compound	symmetry	system	theory	result	observed
tetragonal Be1 O4 S1	I4̄	uniaxial strain ε = -1% along [110]	PBE+D3(BJ)	mean atomic volume 11.5 A^3/atom	unstrained Be1 O4 S1 (I-4): volume 11.59 Å³/atom (diffraction)
rhombohedral ordered NiGe₀.₂₅Si₀.₇₅	R3	-3% (101̄0) biaxial strain	PBE	lattice constant c 7.776 Å; ρ 6.933 g/cc; mean nearest-neighbour distance 2.366 Å; shortest Ge–X distance (X in the first shell) 2.390 Å; distance from germanium to the furthest atom in its first coordination sphere 2.529 Å; strain along the (101̄0) plane normal 4.069 %	-
α-Ta₅Si₃	I4/mcm	+0.8% (001) biaxial strain	r2SCAN	a-axis length 6.582 Å; lattice constant c 11.80 Å; ρ 12.85 g/cc; mean nearest-neighbour distance 2.569 Å; shortest Si–X distance (X in the first shell) 2.412 Å; distance from silicon to the furthest atom in its first coordination sphere 2.951 Å	unstrained Ta5Si3 (I4/mcm): density 13.06 g/cm³ (given as specific gravity); unstrained Ta5Si3 (α, Cr5B3 type, I4/mcm): a = 6.516, c = 11.873 Å
double perovskite Sr₂AlTaO₆	-	-	revTPSS	mean atomic volume 11.9 A^3/atom	-
GeSi5N8	Pm	-3% biaxial strain in the (010) plane	PBEsol	reciprocal of the direction-averaged inverse hole effective mass 0.992 m_e; E_strain 32.74 meV per atom; average in-plane stress (σ_xx + σ_yy)/2 (tensile > 0) -16.31 GPa	-
Sn3PtS8	R-3m	+0.8% biaxial strain in the (0001) plane	PBEsol	calculated minimum vertical band gap 0.965 eV	-
monoclinic Cs1 H1 O4 S1	P2₁/c	-	PBE	electron effective mass m* 0.51 m_e	-
orthorhombic ordered Zr₀.₂₅Ti₀.₇₅Si	Pmmm	-	LAK	calculated band-gap energy 0.00 eV	-
anatase-type ZrO₂	-	-	r2SCAN	G_VRH 39.82 GPa; Hill Young's modulus E_H 111.5 GPa; relative energy (rutile phase = 0) -13.80 meV per atom; isotropic Poisson ratio (VRH) 0.400; longitudinal sound velocity v_l (polycrystalline) 7.092 km s⁻¹	ZrO2 (monoclinic, P21/c): shear modulus 96.5 GPa, Poisson's ratio 0.3 (ceramic); ZrO2 (phase not stated): Young's modulus 200 GPa (ceramic, in tension), longitudinal speed of sound 7020 m/s (ceramic, sample density 5.70 g/cm3)
orthorhombic tungsten niobium oxide WNbO₄	Cmmm	-	PBEsol	Debye temperature derived from elastic moduli 574.4 K	-
tetragonal Co-Pd-Pt-Cu compound Co₂PdPtCu₄	P4mm	-	WC	net spin moment 0.50 μB per atom	-
half-Heusler HfNiSi	-	-	r2SCAN	lowest optical-branch frequency at the BZ center (negative for an imaginary mode) 243.2 cm-1	-
VAlB4	Pmmm	-	WC	near-Fermi-level density of states (DOS, window half-width ≈ 0.2 eV) 0.322 states/eV per atom	-
orthorhombic ordered TiSi₀.₇₅Ge₀.₂₅	Cmmm	+1.2% shear deformation between [010] and [001]	r2SCAN	near-Fermi-level density of states (DOS, window half-width ≈ 0.2 eV) 0.492 states/eV per atom	-
cubic Laves phase LaNi₂	-	+1% (110) biaxial strain	PBE	mean atomic volume 16.9 A^3/atom	unstrained LaNi2 (Fd-3m): volume 16.29 Å³/atom (diffraction)
trigonal C1 Ge1 Si2	P3m1	uniaxial strain ε = -1.2% along [0001]	PBEsol	mean atomic volume 15.0 A^3/atom	-
Co	Fm-3m	-	PBE	Debye temperature derived from elastic moduli 496.7 K	Debye temperature 410 K (cubic)
Al6P5As	P-4m2	at 3 GPa	PBE	mean atomic volume 20.6 A^3/atom	-
monoclinic ordered Ge₀.₅Si₀.₅O₂	C2/m	-	vdW-DF-cx	electron effective mass m* 0.37 m_e	-
cubic platinum silicide PtSi	Pm3̄m	in the CoSi lattice	PBE	stiffness matrix element C44 225.4 GPa; isotropic Poisson ratio (VRH) 0.446	-
β-quartz SiO₂	-	-	PBEsol	total energy with respect to the I4̄m2 structure -18.26 meV per atom	-
SrPbCuO3	Imm2	-	MACE-MPA-0 (machine-learned potential)	mean atomic volume 15.3 A^3/atom	-
monoclinic gold tin antimonide Au₃Sn₂Sb₂	Cm	-	PBEsol	formation energy from the elements -0.06 eV/atom	-
Na₂SO₄-V	-	+1.5% (001) biaxial strain	AM05	calculated minimum vertical band gap 5.343 eV	-